Simulation summary

According to PET-OMat-S (machine-learned potential), LaCoC2 (lanthanum cobalt carbide) in No. 38 has a volume of 13.7 Å³/atom.

Experiment gives TiO2 (Pnma) at ambient pressure a volume of 11.43 Å³/atom (diffraction). At the HISS level, ramsdellite titanium dioxide (at 5 gigapascals) shows a volume of 10.7 Å³/atom.

According to DFT (r2SCAN), Hg5 S1 Se1 Te3 in No. 160 (uniaxial ε_[0001] = +2%, ε_⊥ = 0) has an energy relative to the unstrained cell of 2.914 meV/atom and a uniaxial stress, positive in tension of 1.431 GPa.

According to DFT-LDA, MgRh3B in Pm-3m has a bulk modulus of 213 GPa.

At the DFT (PBEsol) level, intermetallic PdZn5 in No. 189 shows a density of states within about 0.2 eV of the Fermi level of 0.254 states/eV per atom, a Drude plasma energy (mean over directions) of 7.803 eV, a Drude plasma energy (in the basal plane) of 7.472 eV, a Drude plasma energy (along c) of 8.426 eV, a resistivity times mean free path, ρλ (mean over directions) of 9.149 10⁻¹⁶ Ω m² and a resistivity times mean free path, ρλ (in the basal plane) of 9.758 10⁻¹⁶ Ω m².

According to SCAN, intermetallic Pt3Rh in No. 221 (at 4 gigapascals) has a density of states within about 0.2 eV of the Fermi level of 1.617 states/eV per atom and a mean Fermi velocity of 3.529 10⁵ m/s.

At the DFT (PBEsol) level, La2NiCuC (lanthanum nickel copper carbide) in No. 123 shows an energy of formation of -0.16 eV/atom.

At the PET-OMat-S (machine-learned potential) level, B3 magnesium telluride (+0.8% equibiaxial strain in (001)) shows a mean lattice thermal conductivity at 300 K of 14.63 W/(m K), a lattice thermal conductivity across the c axis at 300 K of 14.75 W/(m K), a lattice thermal conductivity along the c axis at 300 K of 14.39 W/(m K) and a mean lattice thermal conductivity at 300 K with a single isotope of each element of 15.16 W/(m K).

At the DFT-LDA level, BaPbNb2O6 (barium lead niobium oxide) in No. 225 (at 7.5 gigapascals) shows a volume of 12.5 Å³/atom.

According to DFT (PBEsol), BaLaMnO4 (barium lanthanum manganese oxide) in No. 107 has a net moment of 0.55 μB/atom.

According to SevenNet-0 (machine-learned potential), BeCdSn2SbAs3 in Cm (-3.6% biaxial strain in the (001) plane, other dimensions held) has an energy relative to the unstrained cell of 25.37 meV/atom and a mean in-plane stress, positive in tension of -4.388 GPa.

At the hybrid DFT (HSE06) level, C1 Si3 in No. 31 (-1.5% equibiaxial strain in (100)) shows a density of states within about 0.2 eV of the Fermi level of 0.032 states/eV per atom.

Experimentally, FeS2 (Pnnm) has a highest zone-centre phonon of 455 cm⁻¹ (Raman scattering). According to DFT (r2SCAN), marcasite iron disulfide in No. 58 (remark: without LO-TO splitting) has a top optical phonon of 457 cm-1.

At the DFT (PBEsol) level, C1 Ge6 Si1 in No. 160 (uniaxial [0001] strain of +0.5%) shows a lowest optical phonon at the zone centre (negative if imaginary) of 53.93 cm⁻¹.

At the DFT (r2SCAN) level, intermetallic BaMgAg2In2 in No. 164 shows a resistivity times mean free path, ρλ (along c) of 73.33 10⁻¹⁶ Ω m².

According to optB86b-vdW, intermetallic Ti4Ga3 in No. 191 has a volume of 15.5 Å³/atom.